Computed values

[rVV10] ScSnGeSbSe2S3 in P3m1: effective mass of electrons = 0.62 mₑ
[PBE] NaLiTa2O6 in R3 (remark: doubtful): effective mass of electrons = 2.62 mₑ
[LDA] Na2S3 in Cmc21 (remark: doubtful): effective mass of electrons = 0.52 mₑ
[PBE] CsKNaScF6 in Pmmm (remark: doubtful): effective mass of electrons = 4.42 mₑ
[PBEsol] Al6AsP2Sb3 in Pmm2 (remark: doubtful: the gap is so narrow that the bands may be inverted): effective mass of electrons = 0.27 mₑ
[PBE+D3(BJ)] HfTiS4 in P2/m, sheet, 2 layers (remark: doubtful): effective mass of electrons = 0.46 mₑ
[PBEsol+D3(BJ)] Al2PAs in R3m: effective mass of electrons = 0.33 mₑ
[PBEsol] Ca3NP in Pm-3m: effective mass of electrons = 0.28 mₑ
[PBE] WMoO4 in Cm (remark: doubtful): effective mass of electrons = 0.66 mₑ
[vdW-DF-C09] TiBrCl in P4/nmm (remark: doubtful): effective mass of electrons = 0.72 mₑ
[PBEsol] CdInAlO4 in R3m: effective mass of electrons = 0.22 mₑ
[PBEsol] InGaS3 in R32: effective mass of electrons = 0.07 mₑ
[vdW-DF-C09] TiGe2O6 in C2/c: effective mass of electrons = 1.41 mₑ
[LDA] In2TeSe in Cm, atomically thin sheet, 2-layer slab: effective mass of electrons = 0.13 mₑ
[r2SCAN] tetragonal SrTiO3 in I4/mcm: effective mass of electrons = 0.62 mₑ; vs measured: electron mass = 1.5 m_e (single crystal, quantum oscillations)
[r2SCAN] Sc6TaNbO14 in C2: effective mass of electrons = 1.79 mₑ
[r2SCAN] Y2ScInGa2N6 in Cm: effective mass of electrons = 0.21 mₑ
[PBE] Na3LiO2 in Pn-3m: effective mass of electrons = 0.38 mₑ
[MS2] P-AuBr, atomically thin sheet, 3-layer slab: effective mass of electrons = 0.72 mₑ
[AM05] CsH2AsO4 in P21/m: effective mass of electrons = 0.53 mₑ
[PBE] Mg3Cd3Zn6Se11S in P31m: effective mass of electrons = 0.11 mₑ
[r2SCAN+D3(BJ)] SnPt2S2Se4 in C2 (remark: doubtful): effective mass of electrons = 0.68 mₑ
[PBE+D3(BJ)] Sb4S3Te3 in Cm: effective mass of electrons = 0.26 mₑ
[TASK] ZrGe2SiO8 in Pm: effective mass of electrons = 0.64 mₑ